Simulation summary

[DFT (LDA)] FeAg (R-3m, no. 166), biaxially strained by +1.6% in the (10-10) plane: total magnetic moment per atom = 1.38 Bohr magnetons per atom
[DFT-PBEsol] zinc-blende ZnS (F-43m, no. 216), -1% uniaxial strain parallel to [111]: static ε_r = 8.9 [measured: unstrained ZnS (β, F-43m): static permittivity 8.6 (300 K)]
[MS2] Ag₂TaNbO₆ (R-3, no. 148): calculated VBM–CBM gap = 1.46 eV
[DFT (LDA)] tetragonal cesium superoxide (remark: without LO-TO splitting): highest phonon wavenumber at q = 0 (without LO–TO splitting) = 1208 cm^-1 [measured: highest zone-centre phonon 1137 cm⁻¹ (300 K, Raman)]
[PW91] TaNbAsP (Imm2), +2% uniaxial strain along [100]: average band velocity magnitude at E_F = 3.139 10⁵ m/s
[DFT-HSE06] cubic strontium titanate, biaxially strained by -1% in the (001) plane: calculated VBM–CBM gap = 3.25 eV [measured: unstrained SrTiO3 (Pm-3m): band gap 3.2 eV (powder, photoelectrochemical photocurrent spectrum)]
[DFT-PBE] Dy₂FeGa₈ (P4/mmm, no. 123): a-axis length = 4.239 angstrom, lattice constant c = 11.19 angstrom [measured: a = 4.229, c = 11.097 Å (Ho2CoGa8 type)]
[DFT-PBE] tungsten ditelluride (WTe₂), two-dimensional (2D) nanosheet: effective mass of electrons = 0.31 m0
[DFT-r2SCAN] Si₅C₃Ge₂ (Imm2, no. 44), biaxially strained by +3% in the (001) plane: a-axis length = 3.425 angstrom, length of lattice vector b = 17.52 angstrom, lattice constant c = 4.798 angstrom, density = 3.711 g/cc, mean nearest-neighbour (NN) spacing = 2.029 angstrom, minimum first-shell coordination distance d_min of Ge = 2.292 angstrom
[DFT (LDA)] B₁₂PbSn (P4/mmm, no. 123), external pressure of 12 GPa (remark: doubtful): directional harmonic mean hole mass ⟨1/m_h*⟩⁻¹ = 0.383 m0
[DFT-r2SCAN] TeMoO₆ (P4/mbm, no. 127), external pressure of 20 GPa (remark: doubtful): effective mass of electrons = 0.18 m0
[DFT-PBEsol] MnCo3PbGa3 (R3), +2% biaxial strain in the (0001) plane: total magnetic moment per atom = 0.62 Bohr magnetons per atom
[PBE+D3] α-cristobalite SiO2 (P41212): ΔE relative to P3121 = 16.15 meV atom⁻¹
[GW (G0W0 from PBEsol)] rhombohedral BaTiO3 (R3m), -4.5% uniaxial strain along [0001]: calculated VBM–CBM gap = 3.45 eV [measured: BaTiO3 (P4mm): band gap 3.3 eV (n-type)]
[DFT-PBEsol] wurtzite SiGe (P63mc): a-axis length = 3.899 angstrom, lattice constant c = 6.439 angstrom, density = 3.946 g/cc, mean nearest-neighbour (NN) spacing = 2.392 angstrom, closest interatomic contact involving silicon = 2.392 angstrom
[DFT-PBE] K2IrMoO6 (P4/mmm): formation energy per atom = -1.51 eV/atom
[DFT-PBE] CdAl (R-3m, no. 166), at the lattice parameters of MgAl: mean nearest-neighbour (NN) spacing = 3.010 angstrom, mean distance between the cadmium site and the 12 closest atoms = 3.020 angstrom
[PBE+D3(BJ)] 1T-hafnium disulfide (P-3m1, no. 164), -3% biaxial (0001) strain at constant perpendicular cell length: wavenumber of the lowest-lying optical phonon at the Brillouin zone centre (negative if imaginary) = 159.8 cm^-1
[mBJ] Hf₂ZrGeO₈ (Amm2, no. 38) (remark: doubtful): directional harmonic mean hole mass ⟨1/m_h*⟩⁻¹ = 2.268 m0
[DFT-PBEsol] ZrTi₂Nb₂N₅ (R3m, no. 160): formation energy per atom = -1.64 eV/atom
[DFT-PBEsol] HFeSe₂ (Pnnm, no. 58), +4.5% biaxial (100) strain at constant perpendicular cell length: density of states within about 0.2 eV of the Fermi energy = 0.490 states/eV per atom, spin polarisation in the vicinity of the Fermi level = -9.14 %, maximum site-projected spin moment = 0.969 μB
[PET-OMat-S (machine-learned potential)] HfMoN₂ (P-6m2, no. 187): wavenumber of the lowest-lying optical phonon at the Brillouin zone centre (negative if imaginary) = 155.2 cm^-1
[PET-OMAD-S (machine-learned potential)] Sn₂C₃Si₃ (R3m, no. 160): volume = 15.3 Å³ per atom
[PBE+D3(BJ)] SnWS2Se2 (P3m1): formation energy per atom = -0.36 eV/atom
[PET-MAD-S 1.6 (machine-learned potential)] PbTiO₂S (P4mm, no. 99), external pressure of 20 GPa: volume = 13.8 Å³ per atom
[DFT-HSE06] YScAlN₃ (Amm2, no. 38): calculated minimum direct energy gap = 1.563 eV
[PET-OMat-S+D3(BJ) (machine-learned potential)] In₂Ga₂AsSb₃ (Cm, no. 8), biaxially strained by +1.5% in the (001) plane: strain-induced change in total energy = 3.414 meV atom⁻¹, mean in-plane stress σ_∥ (positive = tensile) = 1.172 GPa
[PET-OMAD-S (machine-learned potential)] La₂CuAl (P4/mmm, no. 123) (remark: doubtful: it relaxed to a cell whose proportions differ from the given one's by over 8%; without LO-TO splitting): highest phonon wavenumber at q = 0 (without LO–TO splitting) = 228 cm^-1
[MACE-MPA-0 (machine-learned potential)] In3GaP4 (Cm): volume = 25.2 Å³ per atom
[SCAN] Cs2AgYCl6 (P4/mmm): directional harmonic mean hole mass ⟨1/m_h*⟩⁻¹ = 0.565 m0
[GFN1-xTB (tight binding)] Mo₄S₃Se₄Te (P3m1, no. 156) (remark: doubtful: it relaxed to a cell whose proportions differ from the given one's by over 8%): elastic stiffness c13 = 13.90 GPa, elastic stiffness c33 = 91.80 GPa, elastic stiffness c44 = 9.04 GPa, Poisson's ratio (Hill) = 0.277
[DFT-PBEsol] CdBeSSe (P3m1, no. 156): calculated VBM–CBM gap = 1.04 eV